Calculated properties

crystal & symmetry & method & remark & longitudinal wave velocity of the polycrystalline aggregate [km s⁻¹] & transverse acoustic velocity v$_T$ in polycrystalline form [km s⁻¹] & Debye temperature from elastic constants [K] & lab value \\
\hline
triclinic TaNbW$_2$Si$_8$ & P$\bar{1}$ & DFT-PBEsol & - & 7.101 & 4.438 & 605.8 & - \\
rock-salt InN & Fm-3m & DFT-PBE & - & 5.899 & 3.400 & 477.6 & InN (P63mc): Debye temperature = 660 K (calorimetric, fit over narrow temperature range, heat capacity Debye fit) \\
orthorhombic Mg$_3$Se$_2$S & Cmc2$_1$ & DFT-PBEsol & - & 4.962 & 2.309 & 265.2 & - \\
cubic GeCSn$_{14}$ & F$\bar{4}$3m & PET-MAD-S 1.6 (machine-learned potential) & - & 3.504 & 1.848 & 194.5 & - \\
κ-Fe3AlC & Pm-3m & DFT-r2SCAN & doubtful & 6.829 & 3.764 & 563.2 & - \\
tetragonal Mg$_2$SnSiP$_4$ & I$\bar{4}$ & DFT-PBE & - & 6.064 & 3.272 & 380.8 & - \\
Ge3As4 & P-43m & DFT (LDA) & - & 4.341 & 2.429 & 284.2 & - \\
cubic Si$_4$Ge$_3$C & P$\bar{4}$3m & DFT-PBEsol & - & 6.766 & 3.985 & 497.9 & - \\
cubic SiGe$_3$C$_4$ & P$\bar{4}$3m & DFT-PBEsol & - & 8.757 & 5.478 & 796.4 & - \\
monoclinic Sn$_3$GeSi$_8$ & C2 & PET-OMAD-S (machine-learned potential) & - & 5.503 & 3.039 & 352.3 & - \\
alpha-CsCl & Pm-3m & PBE+D3(BJ) & - & 2.734 & 1.561 & 157.1 & longitudinal speed of sound = 2.82 km/s (CsCl type, 286 K, Hill average from single-crystal constants, ultrasonic pulse), transverse speed of sound = 1.576 km/s (CsCl type, 293 K, Hill average from single-crystal constants, ultrasonic pulse), Debye temperature = 160.5 K (CsCl type, 298 K, from elastic constants, Hill average from single-crystal constants) \\
zinc-blende CdTe & F$\bar{4}$3m & PBE+D3(BJ) & - & 3.149 & 1.489 & 152.3 & longitudinal speed of sound = 3.35 km/s (zincblende), transverse speed of sound = 1.7 km/s (zincblende, 300 K), Debye temperature = 160 K (cubic) \\
monoclinic Ti$_4$Al$_3$Si$_5$ & Cm & DFT-PBEsol & - & 8.176 & 5.055 & 679.6 & - \\
monoclinic AlGa$_3$N$_2$P$_2$ & Pm & MACE-MPA-0 (machine-learned potential) & - & 5.755 & 3.188 & 424.0 & - \\
cubic Ba$_2$ZrTaO$_6$ & Fm$\bar{3}$m & DFT (LDA) & - & 6.510 & 3.643 & 503.8 & - \\
B1 AlN & - & DFT-PBE & - & 11.54 & 7.286 & 1171 & AlN (P63mc): longitudinal speed of sound = 10.73 km/s (ceramic, sample density 3.254 g/cm3); AlN (wurtzite, P63mc): transverse speed of sound = 6333 m/s, Debye temperature = 950 K (0 K, calorimetric) \\
trigonal PbSbAsO$_6$ & P312 & DFT-PBEsol & - & 5.205 & 2.729 & 377.3 & - \\
trigonal Sc$_3$In$_2$Ga$_3$BAl$_3$N$_{12}$ & P3 & DFT-PBEsol & - & 7.438 & 3.828 & 560.0 & - \\
β-HgS & F$\bar{4}$3m & DFT-PBEsol & - & 3.279 & 1.447 & 165.2 & HgS (cinnabar, P3121): longitudinal speed of sound = 2.4 km/s, transverse speed of sound = 1.27 km/s; HgS (phase not stated): Debye temperature = 152 K (calorimetric, extrapolated to 0 K) \\
triclinic AlGa$_5$As$_4$Sb$_2$ & P1 & DFT-PBE & - & 4.528 & 2.670 & 298.6 & - \\
rock-salt BaSe & - & PBEsol+D3 & - & 3.721 & 2.106 & 213.9 & - \\
Y$_2$MgSe$_4$ spinel & - & DFT-PBE & - & 4.234 & 2.103 & 230.4 & - \\
Cr3Si-type Nb$_3$Si & - & DFT-r2SCAN & - & 6.176 & 3.132 & 407.8 & Debye temperature = 310 K (A15) \\
tetragonal MoFePt$_2$ & P4/mmm & DFT-PBEsol & - & 5.301 & 2.959 & 405.5 & - \\
Ag & Fm-3m & EAM (force field) & - & 3.706 & 1.688 & 219.8 & longitudinal speed of sound = 3.65 km/s (polycrystal, 295 K), transverse speed of sound = 1.61 km/s (polycrystal, 295 K), Debye temperature = 215 K (representative value) \\
monoclinic Al$_2$Ga$_6$PAs$_7$ & Cm & GFN1-xTB (tight binding) & - & 4.556 & 2.525 & 293.6 & - \\
CrReO4 & P-43m & PET-OMat-S (machine-learned potential) & - & 3.129 & 1.825 & 246.1 & - \\
monoclinic Ga$_2$Al$_2$Sb$_3$As & Pm & DFT-PBE & - & 4.444 & 2.580 & 279.7 & - \\
cubic CaTiO$_3$ & - & DFT-PBEsol & - & 9.220 & 5.280 & 777.2 & CaTiO3 (Pnma): Debye temperature = 750 K (calorimetric, from low-temperature heat capacity); CaTiO3 (perovskite, Pnma): longitudinal speed of sound = 8.84 km/s (isotropic aggregate value), transverse speed of sound = 5.07 km/s (isotropic aggregate value) \\
CoCuAl & F-43m & PET-OMat-S (machine-learned potential) & - & 4.611 & 0.796 & 112.3 & - \\
bcc Fe & Im-3m & EAM (force field) & - & 5.995 & 3.204 & 470.1 & longitudinal speed of sound = 5950 m/s (298 K, electrolytic iron), transverse speed of sound = 3.24 km/s (298 K, Armco iron), Debye temperature = 467 K (α, bulk) \\
cubic ZrOS & - & DFT-PBE & - & 6.417 & 3.276 & 435.6 & - \\